Ga$_{2}$AlPSb$_{2}$ in No. 156, -0.75% uniaxial strain along [1-100]
functional: r2SCAN+SOC
density of electronic states g(E) within roughly 0.2 eV on either side of the Fermi level: 0.023 states/eV per atom

SnTeS$_{4}$ in No. 12
functional: rVV10
remark: without LO-TO splitting
top zone-centre optical mode: 300 1/cm

GaBiO$_{4}$ in No. 65, +2.25% shear strain between [100] and [001]
functional: DFT-r2SCAN
remark: doubtful
lowest zone-center optical phonon frequency (negative if imaginary): 90.38 1/cm

ZnSiN2 in I-42d, +3% biaxial strain in the (110) plane, other dimensions held
functional: PET-MAD-S 1.6 (machine-learned potential)
strain energy per atom: 27.37 meV per atom
average in-plane stress (tensile positive): 13.32 GPa

SrCu$_{3}$S$_{3}$O in No. 6
functional: DFT-r2SCAN
remark: doubtful
computed band gap: 0.00 eV

CsIrTe$_{2}$ in No. 166, +2.25% uniaxial strain along [0001]
functional: DD-r2SCANH
computed band gap: 1.60 eV

SnHf2SiO8 in P2/m
functional: DFT-r2SCAN
hole effective mass (harmonic mean over directions): 1.943 mₑ

La$_{3}$PS$_{2}$ in No. 71, on the lattice of Y3PS2
functional: DFT-r2SCAN
lowest zone-center optical phonon frequency (negative if imaginary): 91.82 1/cm

Pb$_{3}$GeS$_{4}$ in No. 38
functional: DFT-PBEsol
CBM effective mass: 0.23 mₑ

CaLuCo$_{2}$Ge$_{2}$ in No. 12
functional: DFT-PBEsol
V/N: 17.5 Å^3/atom

TaTiNb$_{4}$Si$_{4}$ in No. 83
functional: MS1
E$_{form}$: -0.63 eV/atom

AgCu2SbS4 in I-42m
functional: DFT-PBEsol
V/N: 20.2 Å^3/atom

ThTeF2 in Pmmn, -0.8% uniaxial strain along [001]
functional: DFT-HSE06
V/N: 19.3 Å^3/atom

SbS$_{2}$ in No. 5
functional: rVV10
V/N: 24.6 Å^3/atom

RbNaO6 in C2/m
functional: DFT-PBEsol
density of electronic states g(E) within roughly 0.2 eV on either side of the Fermi level: 1.489 states/eV per atom

CaFeRuGe$_{2}$ in No. 119
functional: PBEsol+SOC
total magnetic moment per atom: 0.43 μ_B/atom

Pb$_{4}$Si$_{3}$C in No. 156
functional: DFT-PBEsol
V/N: 26.7 Å^3/atom

EuBi$_{2}$O$_{4}$I in No. 123
functional: PBEsol+U+SOC
total magnetic moment per atom: 0.74 μ_B/atom

K$_{3}$YNb$_{2}$O$_{8}$ in No. 164
functional: r2SCAN+D3(BJ)
E$_{form}$: -2.86 eV/atom

BaMg$_{4}$La in No. 216
functional: DFT-PBEsol
E$_{form}$: -0.07 eV/atom

CaZr$_{2}$Ir$_{2}$ in No. 69
functional: MS1
V/N: 22.3 Å^3/atom

BaMgO$_{2}$ in No. 129, at 4 GPa
functional: DFT-PBEsol
lowest zone-center optical phonon frequency (negative if imaginary): 86.40 1/cm

La$_{5}$YO$_{9}$ in No. 157
functional: SevenNet-0 (machine-learned potential)
E$_{form}$: -3.47 eV/atom

RbCl$_{2}$ in No. 12
functional: PET-OMAD-S (machine-learned potential)
E$_{form}$: -1.39 eV/atom

Hg2Te2Se3S in Cm
functional: rVV10
remark: doubtful: the cell and its end members may not have kept one structure
E$_{mix}$ (ref. HgTeSe$_{2}$ and HgTeS$_{2}$, both C2/m): 4.136 meV per atom

Hf$_{2}$ZrTiN$_{4}$ in No. 156
functional: DFT-r2SCAN
density of electronic states g(E) within roughly 0.2 eV on either side of the Fermi level: 0.284 states/eV per atom

Ruddlesden–Popper Sr$_{4}$Ti$_{3}$O$_{10}$, +1% biaxial strain in the (001) plane
functional: DFT-HSE06
computed band gap: 3.29 eV
observed: Sr4Ti3O10 (I4/mmm): band gap = 3.39 eV (film, 49.3 nm, in the basal plane, ellipsometry and reflectivity)

FeSn in Cmmm
functional: DFT-r2SCAN
density of electronic states g(E) within roughly 0.4 eV on either side of the Fermi level: 0.513 states/eV per atom
DOS spin polarization near E$_{F}$: -14.05 %
max. atomic spin moment m$_{s}$: 2.611 Bohr magnetons
observed: FeSn (B35, P6/mmm): ordered moment = 1.5 μB (for Fe, 77 K)

CsSrF$_{3}$ in No. 161, on the lattice of CsBaF3
functional: DFT-PBEsol
remark: without LO-TO splitting
top zone-centre optical mode: 347 1/cm

Ca$_{2}$LaSe$_{3}$ in No. 71
functional: DFT-r2SCAN
V/N: 26.9 Å^3/atom

CdZnSSe in Pmm2
functional: SG4
remark: doubtful
relative permittivity ε$_{r}$ (electronic contribution, averaged over directions): 6.970
n$_{∞}$ (orientational average): 2.640

SrZn$_{2}$AgGa in No. 107, on the lattice of SrZn2InGa
functional: r2SCAN+SOC
density of electronic states g(E) within roughly 0.2 eV on either side of the Fermi level: 0.482 states/eV per atom